DFT results

With PET-OMAD-S (machine-learned potential), we obtain for Ag2CaS4Sn (I222) (remark: doubtful: it relaxed to a cell whose proportions differ from the given one's by over 8%) a volume of 22.4 Å³ per atom.

Calculations on Pd2Y (Fd-3m) with PET-OMat-S (machine-learned potential) yield a volume of 19.0 Å³ per atom.

Calculations on GeRu4Si3 (R3) with DFT-r2SCAN yield a volume of 13.3 Å³ per atom.

With MACE-MPA-0 (machine-learned potential), we obtain for CdPbS6Sn4 (P2/m) a volume of 24.7 Å³ per atom.

Calculations on MgPb3Hg2Te6 (C2) with PET-OMat-S (machine-learned potential) yield a volume of 42.2 Å³ per atom.

Calculations on O4SnSr2 (P4_2/ncm) with DFT-PBEsol yield a volume of 14.9 Å³ per atom.

With vdW-DF3-opt2, we obtain for Se4TiZr (P2/m) (-1% [010] uniaxial strain) a volume of 23.0 Å³ per atom. Measurements on unstrained Se4TiZr (P2/m) find a volume of 23.13 Å³/atom (diffraction).

Calculations on As4GaIn5P2 (P4mm) (at a pressure of 4.5 GPa) with MACE-MPA-0 (machine-learned potential) yield a volume of 20.9 Å³ per atom.

With BEEF-vdW, we obtain for Cl6PdRa (R-3m) a volume of 28.8 Å³ per atom.

With DFT-r2SCAN, we obtain for As3Ga5InSb3 (Pmm2) a volume of 26.7 Å³ per atom.

Calculations on Pt2ScZn (Fm-3m) with mBEEF yield a volume of 15.7 Å³ per atom.

Calculations on Mn4NbW (P-3m1) with MACE-MPA-0 (machine-learned potential) yield a volume of 12.8 Å³ per atom.

Calculations on As2GaIn5Sb4 (Cm) with optPBE-vdW yield a volume of 33.5 Å³ per atom.

Calculations on RhTi2 (I4/mmm) with SevenNet-l3i5 (machine-learned potential) yield a volume of 15.5 Å³ per atom.

Calculations on α-Bi2O5Se (Aem2) with r2SCAN+D3(BJ) yield a volume of 15.8 Å³ per atom. Experimentally, Bi2O5Se (Aem2) has a volume of 15.91 Å³/atom (293 K, diffraction).

Calculations on Pd8Te (I4/mmm) (+2.25% uniaxial strain along [110]) with DFT-r2SCAN yield a volume of 15.7 Å³ per atom.

With PET-MAD-S 1.6 (machine-learned potential), we obtain for Cu2InY2 (P4/mbm) (+1.6% [110] uniaxial strain) a volume of 21.4 Å³ per atom.

With PET-OMat-S (machine-learned potential), we obtain for NiAs-type TiTe (P63/mmc) a volume of 21.4 Å³ per atom. In the lab, it shows a volume of 20.34 Å³/atom (diffraction).

Calculations on Ni7W (P-6m2) (-1.5% [1-100] uniaxial strain) with PET-OMat-S (machine-learned potential) yield a volume of 11.3 Å³ per atom.

With OFR2, we obtain for AgPdTlZr (F-43m) a volume of 18.5 Å³ per atom.

With DFT-HSE06, we obtain for As3SbTe6 (P2_1/m) (under biaxial strain of +3.6% in the (001) plane) a volume of 32.7 Å³ per atom.

With mBEEF, we obtain for O4PtSn (Cmmm) (under biaxial strain of -0.75% in the (100) plane) a volume of 11.4 Å³ per atom.

Calculations on 2H-NbS2 (under biaxial strain of +2.25% in the (0001) plane) with r2SCAN+D3(BJ) yield a volume of 19.8 Å³ per atom.

Calculations on CFeLaN (P4/nmm) (at a pressure of 10 GPa) with DFT-r2SCAN yield a volume of 11.6 Å³ per atom.

Calculations on NbV2Sn6 (C222) with DFT-PBEsol yield a volume of 19.5 Å³ per atom.

Calculations on Pt7Ni4 (P-1) (+2% biaxial strain in the (010) plane) with DFT-PBEsol yield a volume of 13.8 Å³ per atom.

Calculations on Ga2MgSSe3 (P1) (+2% [001] uniaxial strain) with DFT-PBEsol yield a volume of 24.5 Å³ per atom.

With DFT-PBEsol, we obtain for TaMnPtRh (I-4m2) a volume of 14.4 Å³ per atom.

With r2SCAN+rVV10, we obtain for C16H11BrO (P21/c) (at 1.5 GPa) a volume of 9.3 Å³ per atom. In the lab, C16H11BrO (P21/c) at ambient pressure shows a volume of 10.64 Å³/atom (153 K, diffraction).

With DFT-HSE06, we obtain for HP-clinoenstatite MgO3Si a volume of 10.1 Å³ per atom. When MgO3Si (Pbca) is measured, the volume is 10.42 Å³/atom (diffraction).

Calculations on InY2Zn (Amm2) with PET-MAD-S 1.6 (machine-learned potential) yield a volume of 25.8 Å³ per atom.

Calculations on S4Se6Sn4Ti (P3m1) with rev-vdW-DF2 yield a volume of 24.2 Å³ per atom.